Zr2HfCN2 [I4/mmm] / DFT (PBEsol) / volumetric mass density 9.282 g/cm³ / average nearest-neighbor distance 2.278 angstrom / cell parameter a 3.230 angstrom / unit cell dimension c 13.75 angstrom / mean Zr-site bond distance (CN = 6) 2.287 angstrom
ZrTi3C4 [Pm-3m] / MS2 (remark: doubtful: it includes the strain energy of another functional's geometry) / mixing enthalpy with respect to Fm-3m ZrC and Fm-3m TiC 84.72 meV per atom
zinc-blende GaSb [F-43m], under biaxial strain of -1.2% in the (001) plane / r2SCAN meta-GGA / volume 28.5 A^3/atom
rock-salt MgO / PET-OMat-S (machine-learned potential) / volume 9.6 A^3/atom; vs observed: volume = 9.34 Å³/atom (diffraction)
zinc-blende InP, under biaxial strain of -0.75% in the (111) plane / GW (G0W0@PBEsol) / theoretical Eg^dir 1.199 eV; vs observed: unstrained InP (zincblende, F-43m): band gap = 1.34 eV (300 K, direct)
VTiSi4 [F222] / r2SCAN meta-GGA / bulk modulus B0 166 GPa
sphalerite-type CdSe, under biaxial strain of +1% in the (001) plane / DFT (PBEsol) / νH 0.359 / isotropic aggregate VP 3.539 km s⁻¹ / polycrystalline transverse sound velocity 1.661 km s⁻¹ / θD from the mean sound velocity 182.8 K; vs observed: unstrained CdSe (P63mc): Poisson's ratio = 0.37, longitudinal speed of sound = 3.68 km/s (polycrystal, 295 K, ultrasonic pulse-echo), transverse speed of sound = 1.54 km/s (300 K), Debye temperature = 181 K
B3N2P [I-4m2], under biaxial strain of -1% in the (100) plane / GLLB-SC / theoretical bandgap 1.82 eV
CsCl-type TiRu / PET-MAD-S 1.6 (machine-learned potential) / Hill-averaged shear modulus GH 102.9 GPa / Hill Young's modulus EH 256.1 GPa / elastic stiffness constant C11 390.6 GPa / elastic stiffness constant C12 55.44 GPa / elastic stiffness constant C44 73.41 GPa / νH 0.245
TiP-type ZrAs, 4 GPa / r2SCAN meta-GGA / relative volume change -2.955 %
β-CdIn2Se4 [I-4] / PET-OMAD-S (machine-learned potential) / bulk modulus B0 28 GPa
CdSb2O6 [P-31m], on the lattice of PbSb2O6 / HSE06@PBE / theoretical bandgap 2.91 eV; vs observed: CdSb2O6 (P-31m): optical gap = 3.48 eV (at an unstated temperature, from a diffuse-reflectance Tauc plot, on a powder)
Na2CuO2 [I4/mmm] / DFT (PBEsol) / formation energy from the elements -1.05 eV/atom
pyrite-type RhSe2 [Pa-3] / DFT (PBE) / average DOS within approximately ±0.4 eV of the Fermi level 0.672 states/eV per atom
Ruddlesden-Popper Ba2SnO4 [I4/mmm] / r2SCAN meta-GGA / theoretical Eg^dir 3.824 eV
wurtzite BP [P6_3mc], +2% biaxial strain in (0001), no Poisson relaxation / DFT (PBEsol) / strain energy 13.01 meV per atom / average in-plane stress (tensile positive) 8.711 GPa
L12 PtCu3, 3 GPa / DFT (PBE) / volume 12.8 A^3/atom
beta-brass (CuZn), under biaxial strain of +1% in the (111) plane / SevenNet-0 (machine-learned potential) / volume 13.1 A^3/atom; vs observed: unstrained CuZn (Pm-3m): volume = 12.77 Å³/atom (diffraction)
Ni2GeSi [Pmm2] / DFT (PBEsol) / softest optical mode frequency at q = 0 (negative if unstable) 142.2 cm⁻¹ / electron-phonon interaction constant lambda 0.221 / mean free path of electrons at 300 K 13.41 nm
rock-salt ScSb [Fm-3m] / DFT (PBEsol) / average DOS within approximately ±0.2 eV of the Fermi level 0.183 states/eV per atom / mean Fermi speed 6.911 10⁵ m/s / Hill-averaged shear modulus GH 38.62 GPa / Hill Young's modulus EH 98.40 GPa / elastic stiffness constant C11 170.9 GPa / elastic stiffness constant C12 23.35 GPa
ScInN2 [P4/mmm] / DFT (PBE) (remark: without LO-TO splitting) / highest Γ-point phonon frequency 496 cm⁻¹
ZnSiN2 [R3m], -1.5% biaxial strain in the (0001) plane / DFT (PBEsol) / Hill-averaged shear modulus GH 95.19 GPa / Hill Young's modulus EH 247.0 GPa / elastic stiffness constant C11 361.5 GPa / elastic stiffness constant C12 136.6 GPa / elastic stiffness constant C13 108.1 GPa
Ta2W3 [R-3m] / DFT (PBEsol) / volume 16.4 A^3/atom
marcasite-type RuAs2 [Pnnm] / HSE06 hybrid DFT / theoretical Eg^dir 1.420 eV